Simulation summary

1. SrNi2V2O8 [I41cd]: r2SCAN+U computed least direct gap 3.22 eV, computed band gap with spin-orbit coupling 3.22 eV
2. Ga4TiO8 [No. 12]: HSE computed least direct gap 4.27 eV, computed band gap with spin-orbit coupling 4.26 eV
3. GeSiTe3 [No. 2]: HSE computed least direct gap 1.99 eV
4. ordered Cd0.5Zn0.5Te [No. 122]: HSE computed least direct gap 1.85 eV
5. Sm2(CN2)3 [No. 12]: HSE (remark: 4f levels left out) computed least direct gap 3.70 eV
6. rock-salt HoN: HSE (remark: 4f levels left out) computed least direct gap 1.35 eV [expt.: HoN (Fm-3m): smallest direct gap 1.48 eV (film, optical spectroscopy)]
7. BaCaGe [No. 62]: HSE computed least direct gap 0.63 eV, computed band gap with spin-orbit coupling 0.63 eV, density 4.11 g/cm³, energy above competing phases -39 meV/atom
8. B3 AlP: HSE computed least direct gap 4.20 eV [expt.: smallest direct gap 3.63 eV (zincblende, 4 K, optical)]
9. ZnInAlS4 [No. 82]: HSE computed least direct gap 3.30 eV, density 3.46 g/cm³, energy above competing phases 1 meV/atom
10. K2V3O8 [P4bm]: HSE computed least direct gap 2.88 eV [expt.: optical gap 0.5 eV (in the basal plane, ab-plane reflectance with Kramers-Kronig analysis)]
11. SrY2Se4 [No. 62]: HSE computed least direct gap 2.22 eV
12. CdAuO2 [No. 2]: HSEsol computed least direct gap 2.63 eV, computed band gap with spin-orbit coupling 2.20 eV, density 10.12 g/cm³, energy above competing phases 57 meV/atom